Computed values

Sr2TiSnO6 (P4/mbm), on the lattice of Sr2HfSnO6 | PBE (remark: without LO-TO splitting) | top zone-centre optical mode: 677 cm^-1
coesite (SiO2) (C2/c), (001) biaxial strain, ε = -1.5% | MACE-MPA-0 (machine-learned potential) (remark: without LO-TO splitting) | top zone-centre optical mode: 1215 cm^-1 [experimental value: unstrained SiO2 (P42/mnm): highest zone-centre phonon 966.2 cm⁻¹ (Raman)]